crystal & space group & case & functional & volume per atom [Å³ per atom] & measured \\
\hline
GdNiGa2 & Cmmm & - & DFT-r2SCAN & 18 & - \\
NaTa₃O₈ & Ibam & - & DFT-r2SCAN & 11 & volume = 11.05 Å³/atom (diffraction) \\
antifluorite potassium telluride & - & - & DFT-r2SCAN & 46 & volume = 46.50 Å³/atom (diffraction) \\
bcc yttrium & - & spin-unpolarized & r2SCAN+rVV10 & 33 & Y (P63/mmc): volume = 33.18 Å³/atom (diffraction) \\
Si₂₄Se₄₇S & P1 & - & rev-vdW-DF2 & 28 & - \\
Ba3IrIn & P21/c & - & DFT-r2SCAN & 39 & - \\
Y₂CoGa₈ & P4/mmm & - & DFT-r2SCAN & 18 & - \\
YAgS2 & R3m & - & DFT-HSE06 & 24 & - \\
V₁₀Ge₃Si₃ & Fmm2 & - & DFT-r2SCAN & 13 & - \\
defect chalcopyrite zinc indium telluride & - & - & r2SCAN+rVV10 & 33 & - \\
Ti₃GaC & Cmcm & - & DFT-r2SCAN & 14 & - \\
Nb₂Si & I4/mcm & - & DFT-r2SCAN & 16 & - \\
magnesium metagermanate ilmenite & - & - & r2SCAN+rVV10 & 10 & volume = 9.67 Å³/atom (diffraction) \\
Sb₂PSe₂ & C2/m & - & r2SCAN+D4 & 26 & - \\
ThCu4Zn2 & I4/mmm & - & DFT-r2SCAN & 15 & - \\
Bi7Ga16ReS32 & I4 & - & DFT-r2SCAN & 25 & - \\